1. NiPd3Ge4 (Pm), +2.4% biaxial strain in the (001) plane: GGA-PBE V/N 16.5 Å3/atom
2. Ge4 Ir1 Ni1 Pt2 (Pm), at 1.5 gigapascals: GGA-PBE V/N 15.6 Å3/atom
3. Nb1 O5 Ta1 (Amm2): GGA-PBEsol V/N 13.7 Å3/atom
4. As1 Ca2 Hg2 Sb1 (P4mm): rVV10 V/N 31.9 Å3/atom
5. rhombohedral GeTe: GGA-PBE V/N 27.9 Å3/atom; vs lab value: GeTe (Fm-3m): volume = 27.27 Å³/atom (diffraction)
6. Al3 As2 Ga1 Sb2 (P3m1): GGA-PBEsol V/N 26.0 Å3/atom
7. Al4 Mg1 O8 Sn1 (C2/m): GGA-PBEsol V/N 10.5 Å3/atom
8. Si2GeO6 (C222): LDA V/N 14.4 Å3/atom
9. LaScO3 (P3m1): MACE-MPA-0+D3(BJ) (machine-learned potential) V/N 13.9 Å3/atom; vs lab value: LaScO3 (Pnma): volume = 13.31 Å³/atom (diffraction)
10. Al1 La1 O6 Ti2 (Pmn21): GGA-PBEsol V/N 11.0 Å3/atom
11. ZrPtGe (F-43m): GGA-PBE (remark: doubtful) V/N 19.9 Å3/atom; vs lab value: ZrPtGe (Pnma): volume = 16.91 Å³/atom (295 K, diffraction)
12. Al2 Cl8 K1 Tl1 (Cmmm): PET-MAD-S 1.6 (machine-learned potential) V/N 26.0 Å3/atom
13. Cr2TlB2 (Pnnm): GGA-PBE V/N 12.4 Å3/atom
14. Bi1 Mn1 (P63/mmc): GGA-PBEsol V/N 21.6 Å3/atom; vs lab value: volume = 24.50 Å³/atom (diffraction)
15. Ba2 O6 Pb1 Ti1 (P4/mmm): GGA-PBE V/N 14.6 Å3/atom
16. Al3 Co1 Cu1 Ni1 (P3m1): GGA-PBE V/N 12.3 Å3/atom